First-principles data

[PBEsol] CdSeMoO₆, atomically thin sheet, +0.5% biaxial strain in its plane: IP = 8.45 eV
[PBEsol] ZnHg₂S₃ (I4̄m2, no. 119): bulk modulus B = 65 GPa
[PBEsol] Fe2PtPdNi4 (Amm2), -0.5% uniaxial strain along [001]: near-Fermi-level density of states (DOS, window half-width ≈ 0.2 eV) = 0.832 states/eV per atom, near-EF spin polarization = -61.62 %, largest atomic spin magnetic moment = 2.957 Bohr magnetons, strain energy per atom = 0.156 meV atom⁻¹, uniaxial stress (tension positive) = -0.825 GPa
[LDA] Sn₂NCl (R3̄m, no. 166): V/N = 19.5 A^3/atom
[MACE-MPA-0 (machine-learned potential)] CoNiB (Fmmm): formation enthalpy = -0.26 eV/atom
[PBEsol] CaAl2Si2-type Cd₂BaAs₂ (P3̄m1, no. 164): V/N = 26.9 A^3/atom
[HSE06] AgScRb₂Br₆ (Fm3̄m, no. 225), +4.5% biaxial strain in the (111) plane, other dimensions held: theoretical smallest direct gap = 4.099 eV
[rev-vdW-DF2] cubic perovskite HfSrO₃: modulus of rigidity (Hill average) = 106.6 GPa, Young's modulus (Voigt–Reuss–Hill average) = 263.8 GPa, elastic stiffness constant C11 = 349.7 GPa, elastic stiffness constant C12 = 76.69 GPa, elastic stiffness constant C44 = 90.22 GPa [experimental value: HfSrO3 (Pnma): Young's modulus 219.8 GPa (polycrystal); HfSrO3 (orthorhombic perovskite, Pnma): shear modulus 87.9 GPa (ceramic, 298 K, 91% dense, ultrasonic pulse-echo)]
[r2SCAN] rock-salt RbBr, +2% biaxial strain in the (001) plane, other dimensions held: me* = 0.38 mₑ
[SevenNet-l3i5 (machine-learned potential)] LiKTe (P4/nmm, no. 129), -1% biaxial strain in the (001) plane (remark: without LO-TO splitting): top zone-centre optical mode = 287 cm⁻¹
[PBEsol] RuRh (Cmmm), on the lattice of RuAg: near-Fermi-level density of states (DOS, window half-width ≈ 0.2 eV) = 1.902 states/eV per atom, ⟨vF⟩ = 3.685 10⁵ m/s, near-EF spin polarization = -7.84 %, largest atomic spin magnetic moment = 0.327 Bohr magnetons
[r2SCAN] TiZr₂SiO₈ (I4̄m2, no. 119): me* = 1.64 mₑ